{"compound": "Ca3Co2O6", "space_group": "No. 15", "method": "r²SCAN+U", "volume [Å³/atom]": 11.2}
{"compound": "KY3F10", "space_group": "No. 225", "system": "at 300 K", "method": "r2SCAN meta-GGA", "frequency below which heat is carried (50%) [cm-1]": 57, "frequency below which heat is carried (90%) [cm-1]": 160}
{"compound": "Ba2TeO5", "space_group": "No. 5", "method": "r2SCAN meta-GGA", "elastic constant (C46) [GPa]": -3.5}
{"compound": "HgCd2Se2S", "space_group": "No. 36", "system": "mobile electrons", "method": "HSE06 + SOC", "Seebeck coefficient at 900 K (doping 1e+18 per cm³) [μV/K]": -353, "Seebeck coefficient at 900 K (doping 1e+19 per cm³) [μV/K]": -172}
{"compound": "Ba4ZrRu3O12", "space_group": "R-3m", "method": "r2SCAN meta-GGA", "volume [Å³/atom]": 14.1}
{"compound": "K3BAs2", "space_group": "C2/c", "method": "r²SCAN+rVV10", "rms displacement along one axis at 0 K (K) [Å]": 0.070, "rms displacement along one axis at 0 K (B) [Å]": 0.068, "rms displacement along one axis at 0 K (As) [Å]": 0.055}
{"compound": "AgZnVO4", "space_group": "No. 82", "method": "r2SCAN meta-GGA", "volume [Å³/atom]": 15.2}
{"compound": "Ba2AlTaO6", "space_group": "No. 166", "system": "at 600 K", "method": "r2SCAN meta-GGA", "median free path (heat carriers) [nm]": 17, "median speed (heat carriers) [km/s]": 2.7, "median lifetime (heat carriers) [ps]": 6.0}
{"compound": "FeOF3", "space_group": "No. 2", "method": "r²SCAN+U+rVV10", "vibrational free energy (50 K) [meV/atom]": 56, "vibrational free energy (100 K) [meV/atom]": 53, "vibrational free energy (200 K) [meV/atom]": 38, "vibrational free energy (298 K) [meV/atom]": 15, "vibrational free energy (600 K) [meV/atom]": -96, "vibrational free energy (1000 K) [meV/atom]": -298}
{"compound": "Ag2SO4", "space_group": "No. 121", "method": "r²SCAN + SOC", "undoped carriers of each sign (900 K) [per cm³]": 1.9e+16}
{"compound": "In3SbS2", "space_group": "No. 31", "method": "r²SCAN+rVV10", "vibrational free energy (50 K) [meV/atom]": 20, "vibrational free energy (100 K) [meV/atom]": 13, "vibrational free energy (200 K) [meV/atom]": -15, "vibrational free energy (298 K) [meV/atom]": -55, "vibrational free energy (600 K) [meV/atom]": -221, "vibrational free energy (1000 K) [meV/atom]": -501}
{"compound": "LiP", "space_group": "No. 14", "method": "r2SCAN meta-GGA", "volume [Å³/atom]": 15.7, "observed": "volume = 15.58 Å³/atom (diffraction)"}
{"compound": "CsCuUS3", "space_group": "No. 63", "method": "r²SCAN+rVV10", "energy of formation [eV/atom]": -1.51}
{"compound": "La2Hf2O7", "space_group": "No. 4", "method": "r2SCAN meta-GGA", "nearest neighbours (Hf–O) [Å]": 1.97, "nearest neighbours (La–O) [Å]": 2.36}
{"compound": "ZnH2Cl2", "space_group": "P42/mmc", "method": "r²SCAN+rVV10", "remark": "At 298 K the displacement of H is too large for harmonic theory to hold", "mean phonon frequency (Zn) [cm-1]": 149, "mean phonon frequency (H) [cm-1]": 916, "mean phonon frequency (Cl) [cm-1]": 184}
{"compound": "Ag2MnAlSe4", "space_group": "I-4", "method": "r²SCAN+rVV10", "vibrational free energy (50 K) [meV/atom]": 26, "vibrational free energy (100 K) [meV/atom]": 20, "vibrational free energy (200 K) [meV/atom]": -6, "vibrational free energy (298 K) [meV/atom]": -43, "vibrational free energy (600 K) [meV/atom]": -198, "vibrational free energy (1000 K) [meV/atom]": -463}
{"compound": "kesterite AgCuZnSnSe4", "system": "at 300 K", "method": "r²SCAN+rVV10", "frequency below which heat is carried (50%) [cm-1]": 22, "frequency below which heat is carried (90%) [cm-1]": 77}
{"compound": "BaSrCu2Se2F2", "space_group": "P4mm", "method": "r²SCAN + SOC", "undoped conductivity over relaxation time (900 K) [×10¹⁸ per Ω m s]": 0.00014}
{"compound": "ScSnF7", "space_group": "No. 14", "method": "r2SCAN meta-GGA", "rms displacement along one axis at 298 K (Sc) [Å]": 0.074, "rms displacement along one axis at 298 K (Sn) [Å]": 0.069, "rms displacement along one axis at 298 K (F) [Å]": 0.113}
{"compound": "ordered BeSiAs1.5P0.5", "space_group": "No. 5", "method": "r2SCAN meta-GGA", "nearest neighbours (Be–P) [Å]": 2.18, "nearest neighbours (Be–As) [Å]": 2.25, "nearest neighbours (Si–P) [Å]": 2.27}
{"compound": "CuAuGa2O4", "space_group": "No. 187", "system": "at 600 K", "method": "r2SCAN meta-GGA", "lattice thermal conductivity within one 100 nm grain (a) [W/(m K)]": 6.0, "lattice thermal conductivity within one 100 nm grain (b) [W/(m K)]": 6.0, "lattice thermal conductivity within one 100 nm grain (c) [W/(m K)]": 5.0}
{"compound": "apatite-type Ba2La3Si3O12F", "method": "r2SCAN meta-GGA", "mean phonon frequency (Ba) [cm-1]": 109, "mean phonon frequency (La) [cm-1]": 133, "mean phonon frequency (Si) [cm-1]": 585, "mean phonon frequency (O) [cm-1]": 442, "mean phonon frequency (F) [cm-1]": 216}
{"compound": "bonaccordite (Ni2FeO2(BO3))", "method": "r²SCAN+U and HSE06", "electronic permittivity": 4.40, "ionic permittivity": 7.19, "refractive index": 2.10, "birefringence": 0.088, "reflectance below the gap": 0.125, "electronic polarisability [Å³ per formula unit]": 10.8}
{"compound": "CuPO3", "space_group": "No. 148", "system": "mobile holes (h⁺)", "method": "HSE06 + SOC", "remark": "The holes are so heavy that they may hop rather than move in bands, which the calculation assumes", "highest power factor over relaxation time (300 K) [×10¹⁰ W/(m K² s)]": 6.6, "highest power factor over relaxation time (600 K) [×10¹⁰ W/(m K² s)]": 7.4, "highest power factor over relaxation time (900 K) [×10¹⁰ W/(m K² s)]": 8.9}